Task: estimate the MACE-MPA-0 (machine-learned potential) result for In2Ga2PN2Sb (space group P-4) (2 + 2 superlattice).
Answer: shear modulus (Hill average) 26.43 GPa, Young's modulus (Hill average) 70.58 GPa, Poisson's ratio (Hill average) 0.335, Vickers hardness (empirical estimate) 3.991 GPa, longitudinal speed of sound in a polycrystal 4.286 km/s and transverse speed of sound in a polycrystal 2.134 km/s

Q: What does r²SCAN give for DyVO4 (space group I41/amd)?
A: The energy of formation is -3.23 eV/atom.

Q: What does TPSS give for InSb<sub>2</sub> (space group P6/mmm) (remark: doubtful: it includes the strain energy of another functional's geometry)?
A: The energy of formation is 0.05 eV/atom.

Q: What does HSE06 give for Y2CrFeIn (space group Pmma) (2 + 2 superlattice)?
A: The volume is 21.0 Å³/atom.

Task: estimate the Stillinger-Weber (force field) result for Cd<sub>2</sub>ZnHgS<sub>4</sub> (space group Pm) ((1+1) SL).
Answer: shear modulus (Hill average) 32.66 GPa, Young's modulus (Hill average) 84.02 GPa, Poisson's ratio (Hill average) 0.286, longitudinal speed of sound in a polycrystal 4.475 km/s, transverse speed of sound in a polycrystal 2.449 km/s and elastic Debye temperature 283.4 K

Task: estimate the HSE06 result for HfZrTeSe (space group Pm) (2 + 2 superlattice).
Answer: density of states within about 0.4 eV of the Fermi level 0.276 states/eV per atom

Task: estimate the PBEsol result for NaCuMnTe<sub>2</sub> (space group P3m1).
Answer: elastic constant C44 10.90 GPa, largest spin moment on one atom 4.091 μB, Poisson's ratio (Hill average) 0.318, longitudinal speed of sound in a polycrystal 3.118 km/s, transverse speed of sound in a polycrystal 1.609 km/s and elastic Debye temperature 184.4 K

Q: What does r²SCAN give for phi-AgIn2 (space group I4/mcm)?
A: The volume is 22.5 Å³/atom.
In experiments on AgIn2 (I4/mcm), the volume is 22.17 Å³/atom (diffraction).

Task: estimate the r²SCAN result for MgZr2 (space group R-3m).
Answer: energy of formation 0.03 eV/atom

Q: What does MS-PBEl give for HfTiC (space group R3m) ((1+1) SL) (remark: doubtful: it includes the strain energy of another functional's geometry)?
A: The energy of formation is -0.68 eV/atom.

Task: estimate the r²SCAN result for TaTiSi4 (space group F222) (1 + 1 superlattice).
Answer: bulk modulus 170 GPa

Task: estimate the r²SCAN result for MgCdTe<sub>2</sub> (space group C2/m).
Answer: mean distance from Te to its 6 nearest neighbours 3.012 Å